With r²SCAN+U+rVV10, we obtain for FeRhI6 (space group P-31m) a hole mass (in the ab plane) of 1.2 m_e and a hole mass (along c) of 1.6 m_e.
Calculations on SnVO4 (space group #109) with r²SCAN+U yield a bulk modulus of 218 GPa.
With HSE06, we obtain for Sr3IrO6 (space group #1) a computed least direct gap of 1.92 eV.
Calculations on CaAgSn2 (space group P4/mmm) with r2SCAN yield a reflectance (450 nm) of 68 %, a reflectance (550 nm) of 71 %, a reflectance (633 nm) of 71 % and a reflectance (650 nm) of 72 %.
With r²SCAN+rVV10, we obtain for Rb3As2Cl9 (space group #164) a mean Bader charge (Rb) of 0.89 e, a mean Bader charge (As) of 1.36 e and a mean Bader charge (Cl) of -0.60 e.
With r2SCAN, we obtain for ZrV5P3 (space group P21/m) a states at the Fermi level per eV per atom of its element (Zr 4d) of 0.47, a states at the Fermi level per eV per atom of its element (V 3d) of 0.58 and a states at the Fermi level per eV per atom of its element (P 3p) of 0.065.
With r²SCAN+U+rVV10, we obtain for Rb2CrCl4 (space group #64) a volume of 28.6 Å³/atom. In the lab, Rb2CrCl4 (I4/mmm) shows a volume of 29.78 Å³/atom (diffraction).
With r2SCAN, we obtain for ScAg2Au8 (space group #12) an absorption of a small sphere in water (400 to 700 nm) of 20 μm²/μm³ and an absorption of a small sphere in water (700 to 1350 nm) of 3.5 μm²/μm³.
Calculations on TlGdSeS (space group #160) with r²SCAN+rVV10 yield an electrons per atom (filled shells, Se 4p) of 4.6, a band centre from the valence band top (filled shells, Se 4p) of -2.32 eV, an electrons per atom (filled shells, S 3p) of 4.7 and a band centre from the valence band top (filled shells, S 3p) of -2.69 eV.
Calculations on Ba4Sr5Ca2 (space group #12) with r2SCAN yield a nearest neighbours (Ba–Ba) of 4.01 Å, a nearest neighbours (Ca–Ca) of 4.11 Å and a nearest neighbours (Sr–Sr) of 4.11 Å.
With r2SCAN, we obtain for CoNi9Rh2 (space group P4/mmm) a bulk modulus of 221 GPa.
Calculations on MnFe2Ge2 (space group #51) with r2SCAN yield a mean Bader basin volume (Mn) of 12.0 Å³, a mean Bader basin volume (Fe) of 11.6 Å³ and a mean Bader basin volume (Ge) of 17.6 Å³.
With GW (G₀W₀@r²SCAN), we obtain for LSO (Lu2SiO5) a computed least direct gap of 7.08 eV, a quasiparticle weight at valence top of 0.79, a quasiparticle weight at conduction bottom of 0.86, a computed band gap with spin-orbit coupling of 6.96 eV and a computed least direct gap with spin-orbit coupling of 6.96 eV. In the lab, Lu2SiO5 (C2/c) shows an optical gap of 6.6 eV (8 K).
Calculations on Tc(HF2)F4 (space group #2) with r²SCAN+rVV10 yield a magnetic moment of 0.25 μB/atom.
Calculations on VMo8 (space group #139) with r2SCAN yield a mean Bader basin volume (V) of 10.9 Å³ and a mean Bader basin volume (Mo) of 15.9 Å³.
With r2SCAN, we obtain for BaCa3Ge2 (space group #26) a volume of 30.8 Å³/atom.
Calculations on TiTaAu (space group #129) with r2SCAN yield an elastic constant (C11) of 222 GPa, an elastic constant (C12) of 130 GPa, an elastic constant (C13) of 146 GPa, an elastic constant (C33) of 236 GPa, an elastic constant (C44) of 79.8 GPa and an elastic constant (C66) of 92.9 GPa.
Calculations on RaPdCl6 (space group #166) with r²SCAN+rVV10 yield an energy above hull of 0.0 meV/atom, a cohesive energy of 3.25 eV/atom, a density of 4.41 g/cm³ and a formation energy with spin-orbit coupling of -1.498 eV/atom.
With r²SCAN+rVV10, we obtain for the 119Sn Mössbauer spectrum of AuSn3Se2 (space group I4/mmm) a mean isomer shift against CaSnO3 or SnO2 of 3.07 mm/s.
With r²SCAN+rVV10, we obtain for Tl2Ge3Cl8 (space group #12) a field gradient Vzz (Tl) of -7.00 ×10²¹ V/m² and a field gradient's asymmetry (Tl) of 0.43.
Calculations on Au5In (space group #155) with r2SCAN yield a plasma frequency of 7.70 eV, a rms Fermi velocity of 12.0 ×10⁵ m/s, a resistivity times mean free path of 10.5 ×10⁻¹⁶ Ω m², a lowest plasma frequency of 7.55 eV, a highest plasma frequency of 8.00 eV and a resistivity times mean free path along best axis of 10.1 ×10⁻¹⁶ Ω m².
With r2SCAN, we obtain for AgHgInF6 (space group P42nm) a mean Bader charge (Ag) of 0.82 e, a mean Bader charge (Hg) of 1.37 e, a mean Bader charge (In) of 2.20 e and a mean Bader charge (F) of -0.73 e.
With r2SCAN, we obtain for SrPtZn2 (space group #62) an elastic constant (C11) of 121 GPa, an elastic constant (C12) of 59.3 GPa, an elastic constant (C13) of 59.8 GPa, an elastic constant (C22) of 117 GPa, an elastic constant (C23) of 70.1 GPa and an elastic constant (C33) of 96.3 GPa.
Calculations on Ba2PtCu3Sb4 (space group #115) with r2SCAN yield a nearest neighbours (Cu–Sb) of 2.67 Å, a nearest neighbours (Pt–Sb) of 2.71 Å and a nearest neighbours (Ba–Pt) of 3.50 Å.
Calculations on RhIrGaAl (space group #99) with r2SCAN yield a states at the Fermi level of 0.31 per eV per atom.
Calculations on LaMoN2 (space group P4/mmm) with r2SCAN yield a nearest neighbours (Mo–N) of 2.02 Å and a nearest neighbours (La–N) of 2.68 Å.
Calculations on IrCu7Zn4 (space group #2) with r2SCAN yield a mean Bader basin volume (Ir) of 18.3 Å³, a mean Bader basin volume (Cu) of 11.9 Å³ and a mean Bader basin volume (Zn) of 11.8 Å³.
With r2SCAN, we obtain for Ba2SrZn3 (space group #123) a field gradient Vzz (Ba) of -1.70 ×10²¹ V/m², a field gradient's asymmetry (Ba) of 0.00, a quadrupole coupling size (Ba) of 9.72 MHz, a highest NQR line (Ba) of 4.86 MHz, a field gradient Vzz (Sr) of 1.93 ×10²¹ V/m² and a field gradient's asymmetry (Sr) of 0.00.
With r2SCAN, we obtain for Zr2Nb3Ru (space group #194) an interband ε2 (0.5 eV) of 82, an interband ε2 (0.75 eV) of 66, an interband ε2 (1 eV) of 61, an interband ε2 (1.25 eV) of 52, an interband ε2 (1.5 eV) of 43 and an interband ε2 (2 eV) of 28.
With r2SCAN, we obtain for Mg3Rh2Ag3 (space group #189) a volume of 16.9 Å³/atom.
Calculations on Y2IrPdAl4 (space group #38) with r2SCAN yield a colour CIELAB (L*) of 78, a colour CIELAB (a*) of 0.00, a colour CIELAB (b*) of 7 and a colour CIELAB (C*) of 7.
Calculations on Ca3Ni2Zn4 (space group #12) with r2SCAN yield a plasma frequency of 4.11 eV, a rms Fermi velocity of 4.71 ×10⁵ m/s, a resistivity times mean free path of 14.7 ×10⁻¹⁶ Ω m², a lowest plasma frequency of 3.77 eV, a highest plasma frequency of 4.40 eV and a resistivity times mean free path along best axis of 13.0 ×10⁻¹⁶ Ω m².